Computed values

- Pb4CGe3 [Amm2]: DFT-r2SCAN volume 31.2 Å^3/atom
- BaSrInRh3O8 [R3m]: SevenNet-l3i5 (machine-learned potential) volume 15.3 Å^3/atom
- Y4AsS3 [I4/mmm]: DFT-HSE06 volume 21.8 Å^3/atom
- GeSi7 [R3m]: GFN1-xTB (tight binding) volume 22.2 Å^3/atom
- Ge5S3Se2 [Immm]: MACE-MPA-0 (machine-learned potential) volume 21.3 Å^3/atom
- 1T-HfS2 [P-3m1], at 4 GPa: HSE06+D3 volume 20.4 Å^3/atom
- In2SiSTe2 [P3m1]: DFT-HSE06 volume 26.9 Å^3/atom
- Ga5BSb6 [Pmm2]: PET-OMAD-S+D3(BJ) (machine-learned potential) volume 25.5 Å^3/atom
- CdHgSeTe [Pm], uniaxial [001] strain of -0.8%: DFT-r2SCAN volume 32.1 Å^3/atom
- CaRh2InSi [I4mm], external pressure of 5 GPa: DFT-PBEsol volume 17.9 Å^3/atom
- AlRuAs [P4/nmm]: DFT-PBEsol volume 15.7 Å^3/atom
- Zr4S5Se3 [Pm]: HSE06+D3(BJ) volume 22.4 Å^3/atom
- ZnAl2SeTe3 [P1]: DFT-HSE06 volume 29.4 Å^3/atom
- Be3ZnS3Se [R3m]: PET-MAD-S 1.6+D3(BJ) (machine-learned potential) volume 16.1 Å^3/atom
- MgRh2Ga [Fm-3m]: AM05 volume 13.9 Å^3/atom
- SnSiGe2 [P3m1], external pressure of 4.5 GPa: DFT-r2SCAN volume 23.5 Å^3/atom
- rhombohedral perovskite BiAlO3: WC volume 11.1 Å^3/atom
- CrVO4-type GaPO4 [Cmcm]: r²SCAN+D3(BJ) volume 10.2 Å^3/atom [experiment: GaPO4 (P3121): volume = 12.74 Å³/atom (293 K, diffraction)]
- fluorite CdF2 [Fm-3m]: DFT (LDA) volume 12.5 Å^3/atom [experiment: volume = 13.03 Å³/atom (diffraction)]
- Sr2HgO2Cl2 [C2/m], (001)-plane biaxial strain: +0.5%: DFT-PBEsol volume 21.7 Å^3/atom
- Mg2LiInSe4 [Cm]: MACE-MPA-0 (machine-learned potential) volume 27.2 Å^3/atom
- LiNbOsSi [F-43m]: DFT-HSE06 volume 13.6 Å^3/atom
- Mg2Cu3As [R-3m]: DFT-r2SCAN volume 14.8 Å^3/atom
- MgCdZn2Te4 [R3m]: DFT (LDA) volume 30.2 Å^3/atom
- ScZrRu2 [P4/mmm]: DFT-PBEsol volume 16.4 Å^3/atom
- Cd2ScZn [F-43m]: MS2 volume 18.8 Å^3/atom
- VRuRhZn [F-43m]: HSEsol volume 12.8 Å^3/atom
- AgAl [Pmmn]: PET-OMAD-S (machine-learned potential) volume 16.1 Å^3/atom [experiment: AgAl (R-3m): volume = 17.18 Å³/atom (diffraction)]
- LiYAuTl [F-43m]: PET-OMat-S (machine-learned potential) volume 20.7 Å^3/atom
- InAl2P2As [I-4m2]: PET-OMAD-S (machine-learned potential) volume 22.8 Å^3/atom
- Mg2RuGa3 [R-3m]: r²SCAN+rVV10 volume 16.2 Å^3/atom
- CaC2N2SeS [P-1]: DFT-r2SCAN (remark: doubtful: it relaxed to a cell whose proportions differ from the given one's by over 8%) volume 18.2 Å^3/atom